compound, space group, case, functional, result
Li₂W₂O₇, C2, -, "r2SCANh, of the electrons alone, at long wavelengths", linear birefringence 0.246; RI 1.980
WOF₄, I4, -, r2SCAN+rVV10, magnetic moment 0.0 μ_B/atom
Ti₂O₃, Pbcn, -, r2SCAN+U, energy of the lowest non-ferromagnetic order relative to the ferromagnetic state -12 meV per magnetic atom
Tl2ZnSiTe4, I-42m, -, r2SCAN+rVV10, density ρ 6.95 g/cm3; formation energy ΔEcp relative to the most competing phases -12 meV atom⁻¹; E_coh 3.00 eV per atom
KCaVO4, P-1, -, hybrid DFT (HSE06), magnetic moment 0.0 μ_B/atom
CsSmHgTe₃, Cmcm, -, "the Hubbard-I limit (on PBEsol, with multiplets scaled to measurement)", Hubbard-I f-ion valence 3; Hubbard-I excitation energy for fⁿ → fⁿ⁺¹ + valence-band hole 1.3 eV
BeB₂S₄, P4₂/m, -, hybrid DFT (HSE06), calculated band-gap energy 3.7 eV
Bi₃Rh₃O₁₁(014), Pmn2₁, -, DFT (r2SCAN), surface energy σ 0.9 J/m^2
Na2Li2Cu3Ge2C6, P-3m1, -, DFT-PBEsol, bulk modulus B 68 GPa
Ti₄In₂CN, P3̄m1, -, DFT-PBEsol, density ρ 6.46 g/cm3; formation energy ΔEcp relative to the most competing phases -4 meV atom⁻¹; total density of states (TDOS) at EF 0.43 per eV per atom
Pt₃Zn₂Ga(203), P4/mmm, -, r2SCAN+rVV10, workfunction 4.7 eV
CaTa2O6, P-31m, (11-22) surface, DFT (r2SCAN), surface energy σ 1.0 J/m^2
FeNiSb₆, C2/m, -, DFT (r2SCAN), rigidity modulus 61 GPa; elastic modulus 148 GPa
ErMgHg₂, Fm3̄m, -, DFT (r2SCAN), formation energy -0.5 eV per atom
NaZnAlS₃, Pmn2₁, -, DFT (r2SCAN), calculated band-gap energy 2.7 eV
GeNb₂O₆, Pbcn, -, hybrid DFT (HSE06), calculated direct gap Eg^dir 3.26 eV; bandgap calculated with spin–orbit coupling (SOC) 3.21 eV; density ρ 5.21 g/cm3; formation energy ΔEcp relative to the most competing phases 106 meV atom⁻¹